Mg4Sn3S7 [Imm2], at 1 GPa
functional: r²SCANh
cell volume per atom: 20.6 Å3/atom

CuS [P63mc]
functional: DFT (r2SCAN)
cell volume per atom: 17.2 Å3/atom
measured: CuS (P63/mmc): volume 16.82 Å³/atom (55 K, diffraction)

rutile VO₂ [P4₂/mnm, #136], spins up-up-down-down
functional: DFT (r2SCAN)
magnetic moment per atom: 0.00 μB per atom

NbPb2S5Se [P3m1], on the lattice of NbSn2S5Se
functional: hybrid DFT (HSE06)
theoretical E_g: 0.00 eV

strontium titanium lead oxide SrTiPb₂O₆ [F-43m, #216]
functional: EV93
mean clamped-ion dielectric constant: 6.233
n_∞ (orientational average): 2.497
double refraction (n_e − n_o): 0.000

Li2CuPS4 [I-42m]
functional: DFT (r2SCAN)
theoretical density: 2.691 g cm⁻³
average distance from each atom to its closest neighbor: 2.174 Å
a: 5.172 Å
unit cell dimension c: 10.92 Å
P-site bond length averaged over the 4 nearest neighbours: 2.059 Å

Hf3B2N [P-3m1], on the lattice of Hf3C2N
functional: hybrid DFT (HSE06)
density of electronic states g(E) within roughly 0.2 eV on either side of the Fermi level: 0.196 states/eV per atom

Ga₄N₃P [Amm2, #38]
functional: DFT (PBEsol)
cell volume per atom: 13.4 Å3/atom